DFT results

## chalcopyrite ZnSiP2 in I-42d, -3% uniaxial strain along [110], other dimensions held
vdW-DF2 results
calculated minimum vertical band gap: 1.621 eV
observed: unstrained ZnSiP2 (I-42d): smallest direct gap = 2.96 eV (300 K, electroreflectance)

## CsNaMg2Sb2 in P-3m1, on the lattice of CsNaCd2Sb2
sX-LDA results
calculated energy gap: 1.26 eV

## AgAuAl2 in P4mm
optB88-vdW results
remark: doubtful: it includes the strain energy of another functional's geometry
mixing energy relative to AuAl and AgAl in the P4/nmm structure: 12.09 meV per atom

## In3Al2Ga2SbAs6 in Cm
PBEsol results
incompressibility: 60 GPa

## Hg3Be2Se5 in R3m
PBEsol results
cell volume per atom: 23.7 Å³ per atom

## NbRhSi in F-43m
LDA results
incompressibility: 212 GPa

## LaLuS2F2 in C2/m
LDA results
remark: doubtful: it includes the strain energy of another functional's geometry
formation energy: -3.15 eV per atom

## Ga2Al2PAs3 in Amm2
PBEsol results
cell volume per atom: 22.1 Å³ per atom

## CrGa in Cmcm
HSE12s results
remark: doubtful: it relaxed to a cell whose proportions differ from the given one's by over 8%; without LO-TO splitting
top zone-centre optical mode: 234 cm^-1

## Hg7Se2Te5 in R3m
PET-MAD-S 1.6 (machine-learned potential) results
lowest ω_opt(Γ) (< 0 if imaginary): 10.03 cm^-1

## NaLi5TePo2 in Imm2
PBEsol results
one-third of the trace of the high-frequency dielectric tensor: 5.507
zero-frequency electronic refractive index (directional average): 2.347

## HgPbS2 in Cm
DD-RSH-CAM results
calculated energy gap: 2.03 eV

## H2GaBr5 in P1
r2SCAN+D3(BJ) results
electron effective mass m*: 0.76 m_e

## Sr6STeSe4 in C2/m
PET-MAD-S 1.6 (machine-learned potential) results
remark: without LO-TO splitting
top zone-centre optical mode: 209 cm^-1

## 2H-silicon carbide in P63mc, biaxially strained by +2.4% in the (11-20) plane
r2SCAN-L results
cell volume per atom: 10.8 Å³ per atom
observed: unstrained SiC (P63mc): volume = 10.34 Å³/atom (diffraction)

## hexagonal tungsten carbide, under +6.75% shear between [0001] and [11-20]
LDA results
electronic density of states near the Fermi level (within about 0.2 eV): 0.166 states/eV per atom
average electron speed at the Fermi level: 5.249 10⁵ m/s

## CaAgCu in P4/nmm
HSE06 results
electronic density of states near the Fermi level (within about 0.2 eV): 0.309 states/eV per atom

## KRbCaZn2Se4 in Cm
optB88-vdW results
remark: doubtful
mh* (harmonic average over directions): 0.761 m_e

## FeGaPb in F-43m
vdW-DF-cx results
remark: not the ground state; without LO-TO splitting
top zone-centre optical mode: 156 cm^-1

## ScNbAs in P4/nmm
RPA@r2SCAN results
formation energy: -0.93 eV per atom

## Si3Ge5 in Pmm2
HSE06 results
calculated minimum vertical band gap: 1.165 eV

## Sn3ZrSe8 in P-3m1
SOGGA results
electron effective mass m*: 0.44 m_e

## CsKCd2SPo2 in Cm, biaxially strained by +1.2% in the (001) plane
HSE06 results
calculated minimum vertical band gap: 1.668 eV
strain energy Es: 1.038 meV per atom
mean in-plane stress σ∥ (positive = tensile): 0.359 GPa

## TiZrB2 in Amm2, with the lattice vectors of TiTaB2
PBEsol results
intrinsic resistivity at 300 K: 18.4 μΩ-cm

## MgHg3S4 in P-43m
r2SCAN results
remark: without LO-TO splitting
top zone-centre optical mode: 330 cm^-1

## B4N2PAs in P3m1, under +2.25% shear between [11-20] and [0001]
HSE03 results
strain energy Es: 2.288 meV per atom
τ: 3.557 GPa

## Ga2Al4P5As in P3m1
PBEsol results
incompressibility: 83 GPa

## Sn2GePb5 in P3m1
HSE06 results
cell volume per atom: 37.5 Å³ per atom

## Nb5Mo in Cmmm, -1.2% uniaxial deformation along [010]
HSE06 results
remark: doubtful: differences from other cells or methods may come from unequal k-meshes, smearings or other settings
electronic density of states near the Fermi level (within about 0.2 eV): 0.889 states/eV per atom
strain energy Es: 0.872 meV per atom
uniaxial normal stress (compression negative): -1.498 GPa

## double perovskite tricalcium tungstate, under +2.25% shear between [100] and [010]
PBEsol results
εs: 27.8
observed: unstrained Ca3WO6 (P21/c): static permittivity = 15.3 (polycrystal, microwave dielectric measurement)

## VN2S6 in R3, biaxially strained by +1.5% in the (0001) plane
r2SCAN+rVV10 results
calculated energy gap: 0.00 eV

## Hf3TaTi6Ir2 in R3m
r2SCAN+rVV10 results
remark: doubtful: it includes the strain energy of another functional's geometry
formation energy: -0.45 eV per atom